Computed values

compound & symmetry & functional & result & experiment \\
\hline
ordered Zn$_{0.5}$Hg$_{0.5}$S$_{0.25}$Se$_{0.25}$Te$_{0.5}$ & Cmm2, #35 & PBEsol & shear modulus (Hill average) 18.26 GPa; Young's modulus (Hill average) 49.09 GPa; Poisson's ratio (Hill average) 0.345; longitudinal speed of sound in a polycrystal 3.355 km/s; transverse speed of sound in a polycrystal 1.634 km/s; elastic Debye temperature 181.6 K & - \\
thortveitite-type lutetium pyrosilicate & - & PET-OMAD-S (machine-learned potential) & shear modulus (Hill average) 59.91 GPa; Young's modulus (Hill average) 157.4 GPa; highest zone-centre vibration of the computed cell 1082 cm⁻¹; Poisson's ratio (Hill average) 0.314; longitudinal speed of sound in a polycrystal 5.995 km/s; transverse speed of sound in a polycrystal 3.122 km/s & Young's modulus = 198 GPa (beta (type C), ceramic, 300 K, nanoindentation) \\
Al1 Ge1 Li1 & F$\bar{4}$3m, #216 & PBEsol & shear modulus (Hill average) 50.65 GPa; Young's modulus (Hill average) 118.7 GPa; elastic constant C11 118.8 GPa; elastic constant C12 31.04 GPa; elastic constant C44 55.73 GPa; Poisson's ratio (Hill average) 0.172 & - \\
W3Mo2C5 & P-6m2 & SevenNet-0 (machine-learned potential) & shear modulus (Hill average) 138.8 GPa; Young's modulus (Hill average) 371.2 GPa; elastic constant C11 510.1 GPa; elastic constant C12 292.5 GPa; elastic constant C13 271.6 GPa; elastic constant C33 781.7 GPa & - \\
half-Heusler LaPtBi & F-43m & r2SCAN & shear modulus (Hill average) 35.15 GPa; Young's modulus (Hill average) 92.68 GPa; elastic constant C11 148.7 GPa; elastic constant C12 53.12 GPa; elastic constant C44 28.58 GPa; Poisson's ratio (Hill average) 0.318 & - \\
CdZn5Te6 & R3m & Stillinger-Weber (force field) & shear modulus (Hill average) 20.32 GPa; Young's modulus (Hill average) 53.72 GPa; elastic constant C11 81.93 GPa; elastic constant C12 38.14 GPa; elastic constant C13 33.74 GPa; elastic constant C33 78.06 GPa & - \\
F6 Sn1 Sr1 & R$\bar{3}$, #148 & PET-MAD-S 1.6 (machine-learned potential) & shear modulus (Hill average) 25.04 GPa; Young's modulus (Hill average) 64.47 GPa; elastic constant C11 86.02 GPa; elastic constant C12 38.70 GPa; elastic constant C13 20.17 GPa; elastic constant C33 126.1 GPa & - \\
Rb3 Sc3 Se2 Te4 & C2/m, #12 & PET-MAD-S 1.6 (machine-learned potential) & shear modulus (Hill average) 21.56 GPa; Young's modulus (Hill average) 53.48 GPa; highest zone-centre vibration of the computed cell 260.3 cm⁻¹; energy of mixing from RbScTe2 and RbScSe2 in the R-3m structure 10.67 meV/atom; Poisson's ratio (Hill average) 0.240; longitudinal speed of sound in a polycrystal 3.710 km/s & - \\
Cd1 Cu2 S2 Si1 Te2 & Fmm2, #42 & PET-OMAD-S (machine-learned potential) & shear modulus (Hill average) 24.70 GPa; Young's modulus (Hill average) 65.60 GPa; Poisson's ratio (Hill average) 0.328; longitudinal speed of sound in a polycrystal 4.242 km/s; transverse speed of sound in a polycrystal 2.146 km/s; elastic Debye temperature 252.9 K & - \\
Br1 Cl4 I1 Rb2 S1 & I4mm, #107 & PET-MAD-S 1.6 (machine-learned potential) & shear modulus (Hill average) 7.51 GPa; Young's modulus (Hill average) 18.98 GPa; Poisson's ratio (Hill average) 0.263; longitudinal speed of sound in a polycrystal 2.653 km/s; transverse speed of sound in a polycrystal 1.504 km/s; elastic Debye temperature 159.1 K & - \\
Ag3 In2 Pd3 Pt3 Si1 & Cmm2, #35 & PET-OMat-S (machine-learned potential) & shear modulus (Hill average) 14.04 GPa; Young's modulus (Hill average) 40.58 GPa; Poisson's ratio (Hill average) 0.445; longitudinal speed of sound in a polycrystal 3.401 km/s; transverse speed of sound in a polycrystal 1.070 km/s; elastic Debye temperature 141.8 K & - \\
In1 Li1 Mo1 Os1 & F$\bar{4}$3m, #216 & PET-MAD-S 1.6 (machine-learned potential) & shear modulus (Hill average) 41.65 GPa; Young's modulus (Hill average) 115.4 GPa; elastic constant C11 216.5 GPa; elastic constant C12 142.6 GPa; elastic constant C44 45.10 GPa; Poisson's ratio (Hill average) 0.385 & - \\
C1 La2 N2 O2 & P$\bar{3}$m1, #164 & SevenNet-0 (machine-learned potential) & shear modulus (Hill average) 20.63 GPa; Young's modulus (Hill average) 57.94 GPa; elastic constant C11 145.3 GPa; elastic constant C12 75.02 GPa; elastic constant C13 76.10 GPa; elastic constant C33 166.9 GPa & - \\
Al1 Mg2 O8 Sc3 & R$\bar{3}$m, #166 & MACE-MPA-0 (machine-learned potential) & shear modulus (Hill average) 78.43 GPa; Young's modulus (Hill average) 201.6 GPa; elastic constant C11 275.1 GPa; elastic constant C12 109.7 GPa; elastic constant C13 89.35 GPa; elastic constant C33 280.1 GPa & - \\
silver bismuthate & C2/m, #12 & r2SCAN & shear modulus (Hill average) 13.20 GPa; Young's modulus (Hill average) 37.59 GPa; Poisson's ratio (Hill average) 0.424; longitudinal speed of sound in a polycrystal 3.557 km/s; transverse speed of sound in a polycrystal 1.292 km/s; elastic Debye temperature 175.9 K & - \\
Ti3MoAl2C2 & P3m1 & PET-OMat-S (machine-learned potential) & shear modulus (Hill average) 112.9 GPa; Young's modulus (Hill average) 269.9 GPa; elastic constant C11 290.0 GPa; elastic constant C12 73.64 GPa; elastic constant C13 71.73 GPa; elastic constant C33 314.9 GPa & - \\